Compound; Space group; System; Method; Remark; Result; experiment
SnSSe; I2₁2₁2₁; -; DFT-PBE; -; formation energy from the elements -0.3 eV/atom; -
SnPbS₂; P2₁/m; SL with (m, n) = (4, 4); rev-vdW-DF2; -; electron effective mass m* 0.26 m_0; -
TiRuRhCo; Pmmm; -; rSCAN; doubtful: it includes the strain energy of another functional's geometry; formation energy from the elements -0.3 eV/atom; -
GeSnO₄; P2₁/m; -; DFT-r2SCAN; -; electron effective mass m* 0.25 m_0; -
Ti₂Sn; P6₃/mmc; -; DFT-PBEsol; -; density of states N(E) averaged over approximately EF ± 0.4 eV 0.899 states/eV per atom; -
GaS; -; 2D slab, bilayer, parallel stacking, S over Ga; MS2; -; electron affinity χ 3.9 eV; -
GeC; -; 2D slab, parallel-stacked bilayer with C in the hollow position; rev-vdW-DF2; -; "a 3.232 Å; average distance from each atom to its closest neighbor 1.866 Å; distance between the outermost atomic planes 3.545 Å; distance between the centres of the two layers 3.539 Å"; -
Mg₃Sn₃S₄Se₂; P2/m; SL with (m, n) = (1, 1); DFT-PBE; -; "density 4.351 g cm⁻³; average distance from each atom to its closest neighbor 2.810 Å; a 6.933 Å; b lattice parameter 4.013 Å; c 9.811 Å; β (conventional cell) 90.02 °"; -
Cd2MnNiO4; P3m1; 2 + 2 superlattice; DFT (LDA); not the ground state; "density 6.327 g cm⁻³; average distance from each atom to its closest neighbor 1.980 Å; a 3.324 Å; c 22.08 Å; average bond length from Ni to its 4 closest atoms 1.941 Å; average bond length from Mn to its 4 closest atoms 1.967 Å"; -
RbAu3PBr; P3m1; -; SevenNet-l3i5 (machine-learned potential); -; atomic volume 32 Å³/atom; -
2H-WSSe; P6₃mc; -; DFT-HSE06; -; theoretical E_gap 1.3 eV; WSSe (P3m1): optical gap 1.89 eV (film, 1 layer, 4 K, reflectance contrast and photoluminescence)
Cs₂WBr₃Cl₃; R3m; SL with (m, n) = (1, 1); MACE-MPA-0 (machine-learned potential); -; "G_VRH 3.82 GPa; Hill Young's modulus EH 9.39 GPa; maximum zone-centre vibrational frequency of the computational cell 287.9 cm-1; νH 0.227; longitudinal sound speed in the polycrystalline material 1.637 km/s; polycrystalline shear wave velocity 0.972 km/s"; -
Ir₄NiCu₃; P2; -; DFT-PBE; -; density of states N(E) averaged over approximately EF ± 0.4 eV 1.120 states/eV per atom; -
VGeO4; P-421m; 2 + 2 superlattice; DFT-PBEsol; -; atomic volume 10 Å³/atom; -
rutile SnO₂; -; -; PET-OMat-S (machine-learned potential); -; "C11 -76.63 GPa; C12 423.8 GPa; C13 126.8 GPa; C33 370.6 GPa; C44 85.84 GPa"; C11 261.7 GPa (cassiterite (rutile structure), 298 K), C12 177.2 GPa (cassiterite (rutile structure), 298 K), C13 155.5 GPa (single crystal), C33 449.6 GPa (single crystal), C44 103.1 GPa (single crystal, 300 K)
PtTeSe; P3m1; -; DFT-PBEsol; -; formation energy from the elements -0.4 eV/atom; -
SiGeS4; Pccm; 1 + 1 superlattice; r2SCAN+D3(BJ); -; formation energy from the elements -0.6 eV/atom; -
BP; -; sheet, two layers, parallel, B over a hollow; r2SCAN+rVV10; -; "a 3.199 Å; average distance from each atom to its closest neighbor 1.847 Å; distance between the outermost atomic planes 3.752 Å; distance between the centres of the two layers 3.746 Å"; -
GaAlAsP; Pmm2; SL with (m, n) = (3, 3); DFT-PBEsol; doubtful; electron effective mass m* 0.16 m_0; -
CdCl₂; -; 2D slab, bilayer, parallel stacking, Cl over Cd; HSE06@PBE; -; ionisation energy 8.9 eV; -
Mg2SnGeO6; Cm; 1 + 1 superlattice; rigid-ion Morse (force field); -; atomic volume 12 Å³/atom; -
ZnHgS2; Pmn21; -; Stillinger-Weber (force field); -; B0 81 GPa; -
ZrTiSiGe; Pm; -; DFT-r2SCAN; -; formation energy from the elements -0.8 eV/atom; -
WSTe; -; 2D slab; DFT (LDA); -; formation energy from the elements -0.4 eV/atom; -